[PET-MAD-S 1.6 (machine-learned potential)] ZrNF (#216): atomic volume = 11.5 A^3/atom
[MACE-MPA-0 (machine-learned potential)] ordered Ta0.25Nb0.75P (#44): atomic volume = 15.5 A^3/atom
[PET-OMat-S (machine-learned potential)] ZrTaNb2N4 (#166): atomic volume = 11.3 A^3/atom
[Stillinger-Weber (force field)] ordered CdS0.75Se0.25 (#38), +1.5% uniaxial strain parallel to [010]: atomic volume = 25.7 A^3/atom
[PBEsol] C15 RbBi2: atomic volume = 36.1 A^3/atom
[PBE] Sr2AuMnGe2 (#62): atomic volume = 23.5 A^3/atom
[SevenNet-0 (machine-learned potential)] Ge2CSe6 (#21), pressure: 1.5 GPa: atomic volume = 30.9 A^3/atom
[PBE] ordered Sr0.875Ca0.125HfO3 (#221): atomic volume = 14.1 A^3/atom
[PBEsol] CuSbC2O6 (R-3), at 1.5 GPa: atomic volume = 10.9 A^3/atom
[PET-OMAD-S (machine-learned potential)] ordered W0.8Mo0.2 (#166), (0001) in-plane biaxial strain of +1%: atomic volume = 15.8 A^3/atom
[PBEsol] Co3Ni (#221): atomic volume = 10.4 A^3/atom
[PET-OMAD-S+D3(BJ) (machine-learned potential)] Sr2IrVO6 (#87), (110) in-plane biaxial strain of +2%: atomic volume = 11.6 A^3/atom
[AM05] SrLa (R-3m): atomic volume = 42.1 A^3/atom
[GFN1-xTB (tight binding)] SnSi4C5 (P3m1), +1.5% biaxial strain in the (11-20) plane: atomic volume = 11.9 A^3/atom
[r2SCAN+D3(BJ)] Mo2SeTe3 (Pm): atomic volume = 24.5 A^3/atom
[MACE-MPA-0 (machine-learned potential)] Mo3Fe3Al2C2 (#115), pressure: 8 GPa: atomic volume = 12.0 A^3/atom
[rVV10] Hf3VS8 (#164), (0001) in-plane biaxial strain of -2%: atomic volume = 21.0 A^3/atom
[rigid-ion Morse (force field)] ZrSn2GeO8 (#82): atomic volume = 11.0 A^3/atom
[LDA] rock-salt YN (#225): atomic volume = 14.0 A^3/atom; vs measured: volume 14.50 Å³/atom (diffraction)
[PBE] ordered Hf0.5Zr0.5SiO4 (#119): atomic volume = 11.2 A^3/atom
[PBEsol] Ga3PAsSb (#8): atomic volume = 23.5 A^3/atom
[PBEsol] SnGe3 (P63mc): atomic volume = 25.7 A^3/atom
[SevenNet-l3i5 (machine-learned potential)] KCuO (#139): atomic volume = 20.3 A^3/atom; vs measured: volume 19.82 Å³/atom (diffraction)
[r²SCAN] Pt2Mo-type VNi2, +2% uniaxial strain parallel to [100]: atomic volume = 11.2 A^3/atom; vs measured: unstrained VNi2 (Immm): volume 11.57 Å³/atom (diffraction)